| Formula | Symmetry | Case | Functional | Remark | Result | expt. |
|---|---|---|---|---|---|---|
| orthorhombic intermetallic CaLaAlSn | Amm2, orthorhombic | lattice fixed to that of CaLaGaSn | DFT-HSE06 | - | v$_t$ (polycrystal) 2.644 km/s; Debye temperature (elastic) 282.9 K | - |
| tetragonal barium mercury molybdenum oxide (Ba$_2$HgMoO$_6$) | I4/m, tetragonal | - | DFT-PBEsol | doubtful: two programs disagree under PBEsol | calculated minimum vertical band gap 1.757 eV | - |
| rhombohedral sodium lithium chromium fluoride (NaLi$_2$CrF$_6$) | R$\bar{3}$, rhombohedral | lattice fixed to that of NaLi$_2$MoF$_6$ | DFT-r2SCAN | - | net magnetization 0.30 Bohr magnetons per atom | - |
| rhombohedral niobium disulfide | R$\bar{3}$m, rhombohedral | - | r2SCAN+D3(BJ) | - | bulk modulus B 48 GPa | NbS2 (phase not stated): bulk modulus = 57 GPa |
| orthorhombic HfTi$_2$Fe$_3$Co$_3$Ga$_3$ | Imm2, orthorhombic | - | DFT-r2SCAN | - | a 4.118 angstrom; unit cell dimension b 12.36 angstrom; c-axis length 5.832 angstrom; D$_{calc}$ 9.261 g/cm³; average nearest-neighbor distance ⟨d$_{NN}$⟩ 2.488 angstrom | - |
| InSnCrF6 | P3 | - | r2SCAN+rVV10 | doubtful | calculated energy gap 2.62 eV | - |
| trigonal LaNiO$_6$Br | P312, trigonal | all spins aligned parallel | DFT-r2SCAN | - | maximum local spin moment 1.632 μ_B | - |
| orthorhombic ruthenium zinc phosphide (Ru$_6$Zn$_5$P) | Immm, orthorhombic | - | PET-OMat-S (machine-learned potential) | - | cell volume per atom 13.6 A^3/atom | - |
| rhombohedral KLaSSe | R3m, rhombohedral | - | PBEsol+SOC | - | orientationally averaged effective hole mass (harmonic average) 0.709 m_0 | - |
| tetragonal intermetallic Ta$_3$MoCo$_2$Cu$_2$ | P4mm, tetragonal | - | EAM (force field) | doubtful: it relaxed to a cell whose proportions differ from the given one's by over 8% | elastic modulus C$_{44}$ 64.62 GPa; Poisson's ratio (Voigt–Reuss–Hill average) 0.362; longitudinal sound speed in the polycrystalline material 3.899 km/s; v$_t$ (polycrystal) 1.814 km/s; Debye temperature (elastic) 249.5 K | - |
| TiSiGe | Amm2 | -0.75% biaxial strain in the (010) plane | DFT-HSE06 | - | near-Fermi-level density of states (DOS, window half-width ≈ 0.2 eV) 0.180 states/eV per atom | - |
| monoclinic Mg$_6$S$_4$SeTe | Cm, monoclinic | - | BEEF-vdW | doubtful | orientationally averaged effective hole mass (harmonic average) 0.575 m_0 | - |
| monoclinic intermetallic TiTaAl$_6$ | C2/m, monoclinic | - | DFT-r2SCAN | - | calculated energy gap 0.00 eV | - |
| Li2CaPbCl6 | R3 | - | WC | - | CBM effective mass 1.16 m_0 | - |
| Tl2SnCl6 | Fm-3m | - | DFT (LDA) | - | cell volume per atom 24.4 A^3/atom | volume = 27.53 Å³/atom (diffraction) |
| cubic neodymium vanadium oxide (NdVO$_3$) | Pm$\bar{3}$m, cubic | - | SevenNet-l3i5 (machine-learned potential) | - | cell volume per atom 12.1 A^3/atom | volume = 11.77 Å³/atom (diffraction) |
| monoclinic C$_4$H$_{10}$ | P2$_1$/c, monoclinic | under 1 GPa pressure | DFT-PBEsol | - | CBM effective mass 1.88 m_0 | - |
| monoclinic lead cadmium zinc selenide (PbCd$_2$ZnSe$_4$) | Cm, monoclinic | - | PBEsol+D3(BJ) | doubtful: it includes the strain energy of another functional's geometry | formation enthalpy -0.38 eV per atom | - |
| orthorhombic barium indate | - | [010] axis strained uniaxially by +1% | DFT-HSE06 | - | calculated energy gap 2.20 eV | Ba2In2O5 (Ima2): optical gap = 2.94 eV (at an unstated temperature, by diffuse reflectance spectroscopy, on a polycrystal) |
| tetragonal niobium lead arsenide (NbPbAs) | P4/nmm, tetragonal | - | LAK | - | near-Fermi-level density of states (DOS, window half-width ≈ 0.2 eV) 0.492 states/eV per atom | - |
| orthorhombic intermetallic MnCoNi$_2$ | Pmmm, orthorhombic | - | DFT (LDA) | doubtful: it includes the strain energy of another functional's geometry | formation enthalpy 0.05 eV per atom | - |
| rhombohedral Hg$_3$S$_2$Se | R3m, rhombohedral | lattice fixed to that of Cd$_3$S$_2$Se | DFT-PBEsol | - | G$_{VRH}$ 13.55 GPa; E$_{VRH}$ 37.97 GPa; elastic modulus C$_{11}$ 83.85 GPa; elastic modulus C$_{12}$ 58.37 GPa; elastic modulus C$_{13}$ 49.78 GPa; elastic modulus C$_{33}$ 94.75 GPa | - |
| Cs2PtF5 | P4/mmm | - | DFT-PBEsol | - | formation enthalpy -2.11 eV per atom | - |
| monoclinic tungsten oxytetrafluoride | C2/c, monoclinic | - | r2SCAN+rVV10 | - | cell volume per atom 14.2 A^3/atom | WOF4 (C2/m): volume = 14.86 Å³/atom (diffraction) |
| Fe2Co3PtNi2 | Pmm2 | - | r2SCAN+rVV10 | - | formation enthalpy -0.12 eV per atom | - |
| rhombohedral barium hexafluoroiridate(IV) | R$\bar{3}$m, rhombohedral | [11$\bar{2}$0] axis strained uniaxially by +1.5% | DFT-PBEsol | - | cell volume per atom 14.6 A^3/atom | unstrained BaIrF6 (R-3): volume = 14.38 Å³/atom (293 K, diffraction) |
| rhombohedral gallium aluminum arsenide (Ga$_4$Al$_3$As$_7$) | R3, rhombohedral | - | MS0 | doubtful: it includes the strain energy of another functional's geometry | formation enthalpy -0.48 eV per atom | - |
| monoclinic intermetallic TaMo$_6$Cr | Cm, monoclinic | - | r2SCAN+rVV10 | - | near-Fermi-level density of states (DOS, window half-width ≈ 0.4 eV) 0.536 states/eV per atom | - |
| tetragonal aluminum hafnium tantalum oxide (AlHfTaO$_6$) | P4$_2$nm, tetragonal | - | TM | doubtful: it includes the strain energy of another functional's geometry | formation enthalpy -3.17 eV per atom | - |
| orthorhombic mercury magnesium sulfide (Hg$_3$MgS$_4$) | Amm2, orthorhombic | shear strain of +1.2% between the [001] and [010] directions | DFT-HSE06 | - | average nearest-neighbor distance ⟨d$_{NN}$⟩ 2.513 angstrom; shortest bond length from Hg to its first coordination sphere 2.549 angstrom; maximum first-shell bond length around mercury 2.572 angstrom | - |
| tetragonal intermetallic Ni$_3$Pd | I4/mmm, tetragonal | - | EAM (force field) | - | lowest q = 0 optical phonon frequency ν$_{opt}$ (minus sign if imaginary) 114.6 1/cm | - |
| hexagonal BaGe$_3$O$_4$ | P$\bar{6}$2c, hexagonal | lattice fixed to that of BaSn$_3$O$_4$ | DFT-PBEsol | - | elastic modulus C$_{13}$ 1.22 GPa; elastic modulus C$_{33}$ 107.7 GPa; elastic modulus C$_{44}$ 26.25 GPa; Poisson's ratio (Voigt–Reuss–Hill average) 0.149 | - |